Rh3Al5 [Cmm2], at the lattice parameters of Ag3Al5 by DFT-r2SCAN -> mean distance to the nearest neighbour 2.624 Å, mean distance from the Rh site to its 12 nearest neighbours 2.871 Å
GaTaO4 [F-43m] by DFT-PBEsol -> static permittivity 3.9
Ga2AlBN4 [P-42m] by DFT-r2SCAN (remark: without LO-TO splitting) -> top optical phonon 767 cm-1
InGa3BNP4 [Cm] by DFT (LDA) (remark: doubtful: it includes the strain energy of another functional's geometry) -> energy of formation -0.26 eV/atom
FeCuAl [P4/nmm] by LDA (VWN) -> net moment 0.63 μB/atom
Al4CN2O [I-42m] by SOGGA -> volume 10.8 Å³/atom
ordered Ta2.5Nb0.5IrNi2 [I4/mmm] by DFT-PBEsol -> longitudinal speed of sound in a polycrystal 4.726 km/s, transverse speed of sound in a polycrystal 2.230 km/s, elastic Debye temperature 306.4 K
Ni2Al [I4/mmm] by BLYP -> density of states within about 0.2 eV of the Fermi level 0.674 states/eV per atom, mean Fermi velocity 3.880 10⁵ m/s
AuCuCoSn [P3m1], at 10 GPa by HSEsol -> density of states within about 0.2 eV of the Fermi level 0.264 states/eV per atom, mean Fermi velocity 6.610 10⁵ m/s
Ti2AuAg3 [P4mm] by r2SCAN+rVV10 -> volume 16.7 Å³/atom
InCu2Bi [Pmmn] by PET-OMat-S (machine-learned potential) (remark: without LO-TO splitting) -> top optical phonon 217 cm-1
V2W2O11 [R-3m] by DFT-PBEsol -> computed smallest direct gap 0.745 eV
RbCs2NbO4 [I-42m] by DFT-PBEsol -> volume 25.8 Å³/atom
ordered AlP0.6As0.4 [C2], at the lattice parameters of Ga5P3As2 by r2SCAN+rVV10 -> computed band gap 1.77 eV
FrOsF6 [R-3m], -2% biaxial strain in the (10-10) plane by DFT-HSE06 -> net moment 0.38 μB/atom
NiAu3 [P4/mmm], (001) plane strained biaxially by -4.5% by DFT-PBEsol -> volume 15.1 Å³/atom
Al4BP5 [R3m] by GFN1-xTB (tight binding) -> bulk modulus 81 GPa
MgHfIrGa [F-43m] by r2SCAN+rVV10 -> volume 16.0 Å³/atom
MgZnS2 [P-4m2] by PET-OMat-S (machine-learned potential) -> volume 21.6 Å³/atom
ScZrGa [I4mm], on the lattice of ScZrAl by DFT-HSE06 (remark: without LO-TO splitting) -> top optical phonon 231 cm-1
ThSe2Cl2 [C2/m], (001) plane strained biaxially by +1.5% by HSE06+D3(BJ) -> computed band gap 1.77 eV
FeB-type HfSi [Pnma], at 7.5 GPa by DFT-HSE06 (remark: without LO-TO splitting) -> top optical phonon 443 cm-1
ordered InP0.8Sb0.2 [Cm], +2% strain applied along the [100] axis by DFT-HSE06 -> computed smallest direct gap 0.611 eV, energy relative to the unstrained cell 3.383 meV/atom, uniaxial stress, positive in tension 1.984 GPa
Au2HgSnTe4 [I-42m] by DFT-r2SCAN -> volume 33.3 Å³/atom
Sn3S2Se4 [P3m1], -1% uniaxial strain along [0001] by r2SCAN+D3(BJ) -> lattice constant a 3.774 Å, lattice constant c 18.22 Å, density 5.441 g/cm³, mean distance to the nearest neighbour 2.655 Å, shortest distance from Sn to its first shell of neighbours 2.607 Å, longest distance from Sn to its first shell of neighbours 2.698 Å
LuHAt2 [P63/mmc], at 4 GPa by r2SCAN+D3(BJ) -> lowest optical phonon at the zone centre (negative if imaginary) 19.88 cm⁻¹
Cu2ScAlSe4 [I-42m] by r2SCAN+D3(BJ)+SOC -> computed band gap 1.39 eV
PbGa2Te4 [Cccm] by DFT-r2SCAN -> lowest optical phonon at the zone centre (negative if imaginary) -25.00 cm⁻¹
LaYO2H2 [P-4m2], 1 + 1 superlattice by DFT (LDA) -> mean electron mass 0.59 m_e
body-centered cubic Li by DFT-PBEsol -> density of states within about 0.2 eV of the Fermi level 0.481 states/eV per atom, mean Fermi velocity 8.370 10⁵ m/s, Drude plasma energy (mean over directions) 6.728 eV, resistivity times mean free path, ρλ (mean over directions) 9.393 10⁻¹⁶ Ω m²; vs expt.: plasma energy = 6.4 eV (by fitting optical data)
CoAu5 [Cmmm] by EAM (force field) (remark: not the ground state) -> volume 16.0 Å³/atom
InB4P3As2 [I-4m2] by vdW-DF3-opt1 -> computed band gap 0.00 eV